Computed values

1. TiRhAl5 (space group P4/mmm): LDA formation energy -0.58 eV atom⁻¹
2. monoclinic Ba2Sr3CaO6 (space group C2/m): rigid-ion Morse (force field) average volume per atom 17.6 Å^3/atom
3. orthorhombic TiRuAl4 (space group Amm2): PBEsol near-Fermi-level density of states (DOS, window half-width ≈ 0.2 eV) 0.453 states/eV per atom, VRH shear modulus G 80.13 GPa, VRH-averaged elastic modulus E 200.2 GPa, direction-averaged ω_p 3.970 eV, direction-averaged ρλ 14.70 10⁻¹⁶ Ω m², Poisson's ratio (Voigt–Reuss–Hill average) 0.249
4. rhombohedral Sc4Ga3N7 (space group R3m): r2SCAN m_e* 0.46 m_0
5. TaCu2Al (space group P4/mmm): PET-OMat-S (machine-learned potential) bulk modulus 151 GPa
6. monoclinic lanthanum niobate (space group P21/c): TASK calculated bandgap energy 3.07 eV [measured: LaNbO4 (monoclinic fergusonite, C2/c): band gap = 4.35 eV (powder, UV-vis diffuse reflectance)]
7. CuZnSn2O6 (space group R3): PBEsol+DMFT largest local d moment surviving at long times in the paramagnet 0.930 μB, max. instantaneous d moment 0.969 μB
8. Na2PdH6 (space group Fm-3m), +3% uniaxial strain along [001], other dimensions held: optB88-vdW calculated min. direct gap 3.673 eV
9. NaCaP (space group F-43m): PET-OMat-S+D3(BJ) (machine-learned potential) polycrystalline longitudinal elastic wave velocity v_l 5.956 km/s, v_t (polycrystal) 3.435 km/s, Debye temperature (elastic) 389.3 K
10. tetragonal In2AlN3 (space group I-4m2), biaxially strained by -0.75% in the (001) plane: r2SCAN strain energy 0.980 meV atom⁻¹, ⟨σ_∥⟩ (tension positive) -1.398 GPa
11. tetragonal Ca2LaAlN (space group P4/mmm): rev-vdW-DF2 near-Fermi-level density of states (DOS, window half-width ≈ 0.2 eV) 1.038 states/eV per atom
12. hexagonal CaNi3Al2 (space group P6/mmm): LDA bulk modulus 130 GPa
13. TiCuZnAl (space group F-43m): HSE03+SOC (remark: without LO-TO splitting) highest Γ-point phonon frequency 265 cm⁻¹
14. tetragonal BaNa2La (space group P4/mmm): BLYP average volume per atom 43.0 Å^3/atom
15. rhombohedral RhNiSi4 (space group R-3m): PBEsol formation energy -0.52 eV atom⁻¹
16. triclinic Hf3Se3S2Te (space group P1): rVV10 bulk modulus 33 GPa
17. tetragonal BaSiN2 (space group I-42d): HSE06 (remark: without LO-TO splitting) highest Γ-point phonon frequency 1004 cm⁻¹
18. monoclinic Rb3Ag2AuCl6 (space group C2/m): LDA (remark: doubtful) hole effective mass (harmonic mean over directions) 2.948 m_0
19. triclinic AgAuN4Te2 (space group P-1): BEEF-vdW average volume per atom 30.4 Å^3/atom
20. tetragonal La3YO4Br2I2 (space group I4mm): HSE06+D3(BJ) (remark: doubtful) hole effective mass (harmonic mean over directions) 0.697 m_0
21. cubic Hf2MnRu (space group Fm-3m), constrained to the Ta2MnRu lattice: PET-OMat-S (machine-learned potential) min. optical phonon freq. at Γ (imag. as negative) 173.1 cm⁻¹
22. rhombohedral Mg3Zn4Se7 (space group R3): GAM formation energy -0.66 eV atom⁻¹
23. trigonal BaTiTa2O8 (space group P-3m1): PBEsol formation energy -2.92 eV atom⁻¹
24. TiSiTe (space group P4/nmm): vdW-DF3-opt2 (remark: doubtful: it relaxed to a cell whose proportions differ from the given one's by over 8%) near-Fermi-level density of states (DOS, window half-width ≈ 0.4 eV) 0.348 states/eV per atom